SrHfO3 in Pnma
functional: DFT-LDA
calculated widest DOS gap near the Fermi level EF: 4.036 eV
calculated electronic gap between occupied and empty levels: 4.036 eV
measured: SrHfO3 (Pnma): band gap 6.1 eV (film, spectroscopic ellipsometry)

Al1 Cu1 Zr1 in #157, neutral zirconium-site vacancy (V_Zr), supercell size: 27 atoms
functional: HSE06 hybrid DFT
density of states within about 0.4 eV of the Fermi energy: 0.430 states/eV per atom

(11-20) Co4 Rh3 surface in #166, 5.2 Å slab
functional: r²SCAN+rVV10
net magnetic moment μ: 1.6 μ_B/atom

Ga1 N7 Sc6 in #139
functional: HSE06 hybrid DFT
calculated widest DOS gap near the Fermi level EF: 1.065 eV
calculated electronic gap between occupied and empty levels: 1.065 eV

HfTi2Si2 in P4/mbm
functional: optB88-vdW
density of states within about 0.4 eV of the Fermi energy: 0.720 states/eV per atom

Ge2 Hf3 in #127
functional: r²SCAN+SOC
density of states within about 0.4 eV of the Fermi energy: 0.607 states/eV per atom

chalcopyrite zinc germanium arsenide, substitutional tin on the germanium site (Sn_Ge), 1 in every 8 substituted
functional: AM05
remark: doubtful: it includes the strain energy of another functional's geometry
energy of substitution: 0.0 eV

S8 Sn1 Ta1 W2 in #156, neutral tantalum antisite on the tungsten site (Ta_W) (site 2 of 2), pure-element reservoirs, 36-atom supercell
functional: SevenNet-0 (machine-learned potential)
remark: doubtful: it includes the strain energy of another functional's geometry
formation enthalpy: -0.7 eV